Calculated properties

crystal, symmetry, case, functional, result, expt.
rutile VO2(001) surface, -, 5.7-Å-thick slab, CHGNet 0.3.0 (machine-learned potential), surface energy 0.65 J/m2, -
FeAl, Pm-3m, "(110) surface, 8.3 Å film", r2SCAN, calculated band gap 0.00 eV, "bulk FeAl (Pm-3m): band gap 0 eV (metallic, no gap)"
TiGe2O6, C2, -, PBEsol, electron effective mass 1.20 m_e, -
Sn2Ge2C, Cm, "(010) surface, 7.9 Å film", PBEsol+D3(BJ), electron affinity 4.16 eV, -
B2 AlNi(110) surface, -, 12.1-Å-thick slab, PBE, work function 4.57 eV, "work function 4.81 eV (CsCl structure (B2), (110) face, photoemission low-energy cutoff)"
Zn2SSe, Cm, -, PBE, volume 22.3 Å³/atom, -
FeNi3(100) surface, I4/mmm, 7.0-Å-thick slab, PBEsol, mean distance to the nearest neighbour 2.410 Å; distance between the film's outermost nuclei 5.160 Å; shortest distance between two atoms 2.402 Å, -
TiPtSe2Te2, Pm, "sheet, 1 layer", LDA, density of states within about 0.2 eV of the Fermi level 0.343 states/eV per atom, -
MgF2, -, "slab model of the (100) surface, ~9 Å thick, outermost F replaced by Cl", HSE06@PBE, calculated smallest direct gap 4.688 eV, -
NbTiCN(11-20) surface, R3m, 9.2-Å-thick slab, PBE, work function 3.55 eV, -
VReS3Te, Pmn2_1, "2D form, 1 monolayer", SCAN, electron effective mass 0.55 m_e, -
γ-TeO2(010) surface, P2_12_12_1, 7.7-Å-thick slab, HSE03, electron affinity 2.65 eV, -